DFT results

Sn<sub>2</sub>TaSSe<sub>5</sub> (P3m1, #156), biaxially strained by -2.25% in the (0001) plane
functional: r²SCAN+D3(BJ)
average volume per atom: 23.5 Å³ per atom

Ti<sub>2</sub>PbBaO<sub>6</sub> (Amm2, #38), +0.8% uniaxial strain parallel to [010]
functional: BLYP
average volume per atom: 14.2 Å³ per atom

Rb2BaZn2S4 (P-1), P-1 order with 50% unlike pairs
functional: PET-MAD-S 1.6 (machine-learned potential)
average volume per atom: 28.2 Å³ per atom

ordered GeSe<sub>0.25</sub>Te<sub>0.75</sub> (Cm, #8), biaxially strained by -1.2% in the (001) plane
functional: SG4
average volume per atom: 24.2 Å³ per atom

Al<sub>4</sub>ZrTa (F-43m, #216)
functional: PET-OMAD-S (machine-learned potential)
average volume per atom: 16.3 Å³ per atom

AlCuSc<sub>2</sub>O<sub>5</sub> (P3m1, #156)
functional: rev-vdW-DF2
average volume per atom: 11.7 Å³ per atom

CrNb<sub>7</sub> (I4/mmm, #139)
functional: PBEsol
average volume per atom: 16.7 Å³ per atom

AgBr<sub>3</sub> (R-3m, #166)
functional: LAK
average volume per atom: 32.9 Å³ per atom

PdO2F2 (P-1), at 2 GPa
functional: HSE06+D3
average volume per atom: 12.1 Å³ per atom

Cd<sub>2</sub>Pb<sub>3</sub>S<sub>5</sub> (I4/mmm, #139), biaxially strained by -1.5% in the (100) plane
functional: r²SCAN
average volume per atom: 23.9 Å³ per atom

InTlP<sub>2</sub>S<sub>6</sub> (P2<sub>1</sub>, #4)
functional: PET-MAD-S 1.6 (machine-learned potential)
average volume per atom: 26.3 Å³ per atom

PbCa<sub>2</sub>O<sub>3</sub> (P-3m1, #164)
functional: PBEsol
average volume per atom: 14.8 Å³ per atom

Zn<sub>2</sub>BaSi (Cmcm, #63)
functional: r²SCAN+SOC
average volume per atom: 22.9 Å³ per atom

In<sub>3</sub>N<sub>2</sub>As (I-4m2, #119)
functional: PBEsol
average volume per atom: 19.1 Å³ per atom

SnMn<sub>2</sub>V (P4/mmm, #123)
functional: PBEsol
remark: doubtful
average volume per atom: 13.8 Å³ per atom

Ga4AsBi3 (R3m)
functional: PET-MAD-S 1.6 (machine-learned potential)
average volume per atom: 29.7 Å³ per atom

CrMnF<sub>5</sub> (C2/c, #15)
functional: PBEsol
average volume per atom: 12.7 Å³ per atom
observed: volume 12.86 Å³/atom (diffraction)

ordered Mg<sub>0.2</sub>Cd<sub>0.4</sub>Hg<sub>0.4</sub>Te (I-4m2, #119), +2% uniaxial strain parallel to [001]
functional: HSE06
average volume per atom: 35.2 Å³ per atom

AuYTe<sub>2</sub> (P-3m1, #164)
functional: AM05
average volume per atom: 27.1 Å³ per atom

In<sub>3</sub>GeN (Pm-3m, #221), P = 12 GPa
functional: MS-B86bl
average volume per atom: 18.1 Å³ per atom

SnPb<sub>3</sub>S<sub>4</sub> (C2/m, #12), C2/m ordering, 46% unlike pairs
functional: HSE06
average volume per atom: 26.1 Å³ per atom

CrTa2CN2 (I4/mmm)
functional: PBEsol
average volume per atom: 10.2 Å³ per atom

ordered CoS<sub>0.5</sub>Se<sub>0.5</sub> (I-42d, #122)
functional: PBEsol
average volume per atom: 15.9 Å³ per atom

ordered Mg<sub>0.25</sub>Hg<sub>0.75</sub>S (R3m, #160)
functional: PET-OMAD-S (machine-learned potential)
average volume per atom: 24.6 Å³ per atom

Sc<sub>2</sub>Si<sub>4</sub>O<sub>11</sub> (P-1, #2)
functional: r²SCAN+rVV10
average volume per atom: 14.2 Å³ per atom

NiSrBr<sub>6</sub> (R-3, #148)
functional: PBEsol
average volume per atom: 27.7 Å³ per atom

AlZnZr<sub>2</sub> (P4/mmm, #123)
functional: SevenNet-l3i5 (machine-learned potential)
remark: doubtful: it relaxed to a cell whose proportions differ from the given one's by over 8%
average volume per atom: 18.9 Å³ per atom

AlPtAgTi (I-4m2, #119)
functional: SevenNet-0 (machine-learned potential)
average volume per atom: 15.9 Å³ per atom

FeRuBi<sub>2</sub>O<sub>6</sub> (Cm, #8)
functional: r²SCAN
average volume per atom: 13.2 Å³ per atom

BiKBaTe<sub>3</sub> (P2<sub>1</sub>/m, #11)
functional: PBEsol
average volume per atom: 38.3 Å³ per atom

AsSb (C2/m, #12)
functional: r²SCAN+D3(BJ)
average volume per atom: 26.0 Å³ per atom
observed: AsSb (R-3m): volume 25.35 Å³/atom (diffraction)

LaCsS<sub>2</sub> (R-3m, #166), biaxially strained by +1.6% in the (11-20) plane
functional: PBEsol
average volume per atom: 32.2 Å³ per atom